La3ScS4 [Pm-3m] by PBEsol -> v_L (polycrystal) 5.247 km s⁻¹, transverse wave speed c_T in a polycrystalline solid 2.796 km s⁻¹, elastic Debye temperature θ_D 326.7 K
MoAgNi₂ [I4̄m2, No. 119] by PBEsol -> bulk modulus B_0 220 GPa
TiV2Sn [Ama2], on the lattice of TiNb2Sn by r²SCAN (remark: doubtful) -> mean NN distance 2.706 angstrom, mean distance between the vanadium site and the 14 closest atoms 3.075 angstrom
In2Al3AsBi4 [R3m], on the lattice of In2Al3AsSb4 by PET-OMAD-S (machine-learned potential) -> lowest zone-center optical phonon frequency (negative if imaginary) 16.85 cm-1
TaMoVCrC2 [P4mm] by r²SCAN -> lowest zone-center optical phonon frequency (negative if imaginary) 145.8 cm-1
NiNb₂O₆ [C2/m, No. 12] by PBEsol -> lowest zone-center optical phonon frequency (negative if imaginary) -136.6 cm-1
BiSBr [P21/m], +1.6% biaxial strain in the (100) plane by DD-r2SCANH -> calculated E_g^dir 2.936 eV [measured: BiSBr (Pnma): smallest direct gap 2.03 eV (film, photothermal deflection spectroscopy)]
Ag₅Cu [P4/mmm, No. 123] by EAM (force field) -> lowest zone-center optical phonon frequency (negative if imaginary) 58.33 cm-1
ZrS2 [Pbca] by PBEsol -> lowest zone-center optical phonon frequency (negative if imaginary) 62.49 cm-1
SnTaNbO6 [Cm], +0.5% biaxial strain in the (001) plane by SevenNet-l3i5 (machine-learned potential) (remark: without LO-TO splitting) -> maximum zone-center phonon frequency (no LO-TO splitting) 794 cm-1
ScTiP₂ [I4₁/amd, No. 141], in the unit cell of ScHfP₂ by HSE06 -> mean density of states in a window of roughly ±0.2 eV centred on E_F 0.415 states/eV per atom
ordered CaAuAs₀.₅Sb₀.₅ [P3m1, No. 156] by PBEsol -> elastic stiffness coefficient c33 46.31 GPa, elastic stiffness coefficient c44 32.42 GPa, Hill-averaged Poisson ratio 0.278, v_L (polycrystal) 3.455 km s⁻¹, transverse wave speed c_T in a polycrystalline solid 1.917 km s⁻¹, elastic Debye temperature θ_D 224.4 K
ordered ZnS₀.₂₅Se₀.₂₅Te₀.₅ [R3m, No. 160] by rMS-RPBEl (remark: doubtful: it includes the strain energy of another functional's geometry) -> formation enthalpy -0.49 eV atom⁻¹
Cs₃AuC₄N₄ [R3c, No. 161] by vdW-DF-C09 -> average volume per atom 23.3 Å^3/atom
YCoSi [P4/nmm, No. 129] by PBEsol -> lowest zone-center optical phonon frequency (negative if imaginary) 137.4 cm-1
Zr₈Pt₂CuNi [I4/mmm, No. 139] by r²SCAN -> average volume per atom 19.5 Å^3/atom
KSrSb [P6₃/mmc, No. 194] by PBE0-1/3 -> calculated bandgap energy 2.03 eV
LuBi₃O₄Br₄ [I4mm, No. 107] by HSE06+D3(BJ) -> calculated bandgap energy 3.31 eV
ordered CsK₀.₅Rb₀.₅Se₀.₅S₀.₅ [I2₁2₁2₁, No. 24] by r²SCAN -> formation enthalpy -1.24 eV atom⁻¹
Ga2AlB3N2P4 [Cm] by PBEsol+D3(BJ) (remark: doubtful: it includes the strain energy of another functional's geometry) -> formation enthalpy -0.36 eV atom⁻¹
Ga₂AlP₂As [P3m1, No. 156], +2.4% biaxial strain parallel to (0001) by PBEsol+D3(BJ) -> ΔE vs. the undeformed cell 13.38 meV atom⁻¹, average in-plane normal stress (+ tensile, − compressive) 4.137 GPa
Hf₂CoPtGe₂ [P3m1, No. 156] by HSE06 -> calculated bandgap energy 0.00 eV
ordered InP₀.₂As₀.₆Sb₀.₂ [Imm2, No. 44] by PET-OMAD-S (machine-learned potential) -> elastic Debye temperature θ_D 227.0 K
MgCu₂Zn₂O₅ [R3m, No. 160] by r²SCAN (remark: without LO-TO splitting) -> maximum zone-center phonon frequency (no LO-TO splitting) 581 cm-1